First-principles data

Compound, Symmetry, System, Functional, Remark, Result, observed
CrInBaF₆, No. 156, "neutral V_Cr, 54-atom simulation cell", DD-r²SCANH, "doubtful: the run may have ended in a false, metastable or unconverged electronic or spin state", calculated widest gap near the Fermi level 3.096 eV; calculated gap between filled and empty levels 3.096 eV; net spin moment of the cell 14 μB, -
Ti6CSb2, P-62m, "neutral N interstitial, 27-atom cell, from the pure elements", PBEsol, -, formation energy -2.05 eV, -
Cu₈Au₂Ge, -, "film with its surfaces parallel to the (100) planes, approximately 13 Å thick, indexed in the ordered unit cell, with Hg on the outermost Au sites", r2SCAN, -, density of states within about 0.2 eV of the Fermi level 0.360 states/eV per atom, -
CsReF6, R-3, "(11-20) surface, 4.0 Å film", r2SCAN, -, largest spin moment on one atom 1.101 μB, -
Cr₅NaSe₈, No. 12, "neutral V_Se (site 1 of 4), 28-atom supercell, elemental reference states", PET-OMat-S (machine-learned potential), -, formation energy 2.26 eV, -
BaFeS2O8, P-3, "neutral O vacancy (3-fold site), 36-atom cell", HSE06, -, calculated gap between filled and empty levels 3.883 eV; net spin moment of the cell 12 μB; largest spin moment on one atom 3.594 μB, -
Cd₃BeTe₃Se, No. 160, -, r²SCAN-L, -, mean electron effective mass 0.13 electron masses, -
NiMoP, No. 189, -, PBEsol, -, density of states within about 0.4 eV of the Fermi level 0.658 states/eV per atom, -
SnVS₄(110) slab, No. 74, film 7.4 angstroms in thickness, PBEsol, doubtful, spin polarisation near the Fermi level 46.02 %, -
ZrSc₂N₃, No. 164, "Pb_Zr, 1 in every 4 substituted", HSE06, -, substitution energy 7.86 eV, -
Zr4AuGaN2, P-6m2, -, HSE06, -, density of states within about 0.4 eV of the Fermi level 0.342 states/eV per atom, -
AlY₃Se₂, -, "film with its surfaces parallel to the (001) planes, approximately 13 Å thick, indexed in the ordered unit cell, with Sc on the outermost Y sites", PBEsol, -, mean distance to the nearest neighbour 2.787 Å; height between the outermost atoms 10.57 Å; distance from a replaced site to the nearest atom of the rest of the film 2.704 Å, -
PtPd4Cu4, I4/mmm, "(001) surface, 3.7 Å film", r²SCAN+rVV10, -, calculated band gap 0.00 eV, -
Ag₄LaMg₅, No. 123, -, rev-vdW-DF2, -, density of states within about 0.4 eV of the Fermi level 0.435 states/eV per atom, -
Sn₂Cu₂P₃Sb, No. 5, -, PET-OMat-S (machine-learned potential), -, volume 23.5 Å³ per atom, -
Cu₂MgSiS₂Se₂(110) slab, No. 42, film 5.5 angstroms in thickness, HSE06, -, calculated smallest direct gap 2.812 eV, -
Co₄SrGe₆, No. 121, -, HSE06, -, calculated band gap 0.00 eV, -
VTi₂Si₆(001) slab, No. 21, film 6.5 angstroms in thickness, HSE06, doubtful: it includes the strain energy of another functional's geometry, surface energy 2.14 J/m², -
Rb2CaSn2Se4, C2/m, "(010) surface, 6.2 Å film", BLYP, doubtful: it includes the strain energy of another functional's geometry, surface energy 0.28 J/m², -
Ti4CuGa5, P4/m, "(110) surface, 17.5 Å film", r²SCAN+SOC, doubtful: it includes the strain energy of another functional's geometry, surface energy 2.12 J/m², -
IrBa₂O₄(001) slab, No. 139, film 13.2 angstroms in thickness, TM, -, calculated band gap 0.00 eV, "IrBa2O4 (I4/mmm): band gap 0.11 eV (film, 295 K, optical absorption edge)"
WVTaSi₆(110) slab, No. 42, film 7.9 angstroms in thickness, PBEsol, -, surface energy 2.67 J/m², -
Rh₃IrCr₁₂, No. 202, -, SevenNet-l3i5 (machine-learned potential), -, formation energy -0.04 eV per atom, -
ZrNbAlC, P-3m1, "Si substituting for Al, 1 in 8", LDA, -, density of states within about 0.4 eV of the Fermi level 0.386 states/eV per atom, -